Calculated properties

Within GW (G₀W₀@PBE), CaC2-I (I4/mmm, tetragonal) (at a pressure of 15 GPa) is found to have a calculated electronic band gap of 2.19 eV.

When BeO (wurtzite, P63mc) at ambient pressure is measured, the band gap is 10.6 eV. wurtzite BeO (P63mc, hexagonal) (at a pressure of 6 GPa) was studied in GW (G₀W₀@PBE), where its calculated electronic band gap equals 10.70 eV.

Experiment gives unstrained Si (4-layer polytype, P63/mmc) a band gap of 1.2 eV (optical transmission). Within HSE06@PBE, hexagonal diamond Si (biaxially strained by +1% in the (0001) plane) is found to have a calculated electronic band gap of 0.96 eV.

Measurements on unstrained AlP (F-43m) find a band gap of 2.45 eV (300 K, indirect absorption edge). zinc-blende AlP (F-43m) (+0.5% biaxial strain in the (001) plane) was studied in r²SCAN, where its calculated electronic band gap equals 1.86 eV.

In the lab, Mg2Si (Fm-3m) shows a band gap of 0.77 eV (extrapolated to 0 K). antifluorite Mg2Si was studied in HSE06, where its calculated electronic band gap equals 0.56 eV.

Within PBE0@PBE, YSeH (P-6m2) (+0.8% uniaxial strain along [11-20]) is found to have a calculated electronic band gap of 2.86 eV.

In experiments on unstrained SnO2 (rutile, P42/mnm), the band gap is 3.7 eV. rutile SnO2 (P42/mnm) (-4.5% biaxial strain in the (001) plane) was studied in HSE06@PBE, where its calculated electronic band gap equals 3.20 eV.

When AgInO2 (α, delafossite, R-3m) at ambient pressure is measured, the band gap is 1.92 eV. Within HSE06@PBE, delafossite AgInO2 (at a pressure of 8 GPa) is found to have a calculated electronic band gap of 1.68 eV.

Within PBEsol, Nb2VCN2 (P-6m2, hexagonal) is found to have a calculated electronic band gap of 0.00 eV.

Experimentally, AlAs (F-43m) at ambient pressure has a band gap of 2.16 eV (298 K). Within HSE06@PBE, AlAs (at a pressure of 2 GPa) is found to have a calculated electronic band gap of 2.05 eV.

Experiment gives unstrained InP (F-43m) a band gap of 1.35 eV (300 K). Within GW (G₀W₀@PBEsol), zinc-blende InP (F-43m) (+1.5% biaxial strain in the (111) plane, other dimensions held) is found to have a calculated electronic band gap of 0.91 eV.

When BaAlGe (P-6m2) is measured, the band gap is 0 eV (a metal, no gap). BaAlGe (P-6m2, hexagonal) was studied in PBE+D3(BJ), where its calculated electronic band gap equals 0.00 eV.

When BP (zinc blende, F-43m) at ambient pressure is measured, the band gap is 2.0 eV. Within GFN1-xTB (tight binding), wurtzite BP (P63mc) (at 3 GPa) is found to have a calculated electronic band gap of 2.57 eV.

When unstrained ZnO (zinc blende, F-43m) is measured, the band gap is 3.27 eV. zinc-blende ZnO (-1% [001] uniaxial strain) was studied in PBE0@PBE, where its calculated electronic band gap equals 3.15 eV.

Experiment gives unstrained ZrS (NaCl type, Fm-3m) a band gap of 0 eV (a metal, no gap). Within LDA, ZrS (P4/nmm, tetragonal) (sheared by +6.75% between the [100] and [001] axes) is found to have a calculated electronic band gap of 0.00 eV.

Measurements on unstrained Au5Sn (R32) find a band gap of 0 eV (a metal, no gap). Within PW91, zeta′-Au5Sn (+1.6% [0001] uniaxial strain) is found to have a calculated electronic band gap of 0.00 eV.